NiCaO₂ in #123 by r²SCAN-L => average volume per atom 11 Å³ per atom
Zn₂CdMgTe₄ in #119 by MACE-MPA-0 (machine-learned potential) => average volume per atom 26 Å³ per atom
1T-palladium diselenide, -1% axial strain in the [11̄00] direction by DFT-LDA => average volume per atom 19 Å³ per atom [measured: unstrained PdSe2 (Pbca): volume 21.20 Å³/atom (diffraction)]
Al₂Ga₂N₃P in #8, -2% axial strain in the [001] direction by DFT (PBEsol) => average volume per atom 13 Å³ per atom
Sn₂HgZnCu₄Se₄Te₄ in #38 by PET-OMat-S (machine-learned potential) => average volume per atom 27 Å³ per atom
SnHgCu₂S₂Se₂ in #1, at 4 GPa by PET-OMat-S (machine-learned potential) => average volume per atom 22 Å³ per atom
AgCr4MnSe8 in F-43m, -2.4% biaxial strain in the (001) plane by PET-OMat-S (machine-learned potential) => average volume per atom 21 Å³ per atom
W₄S₄Te₃Se in #8, -2.4% axial strain in the [010] direction by PET-MAD-S 1.6+D3(BJ) (machine-learned potential) => average volume per atom 21 Å³ per atom
lead tetroxide in #55, at 6 GPa by r2SCAN meta-GGA => average volume per atom 15 Å³ per atom [measured: Pb3O4 (P42/mbc) at ambient pressure: volume 18.20 Å³/atom (293 K, diffraction)]
GaHf₂C in #160, at 8 GPa by PET-OMat-S (machine-learned potential) => average volume per atom 16 Å³ per atom
carbon dioxide phase I, at 2 GPa by HSE06+D3 => average volume per atom 13 Å³ per atom [measured: CO2 (Pa-3) at ambient pressure: volume 14.82 Å³/atom (150 K, diffraction)]
NiCo₂Ir in #139 by r2SCAN meta-GGA (remark: doubtful: a missing or small moment may come from starting with too little spin, or none) => average volume per atom 11 Å³ per atom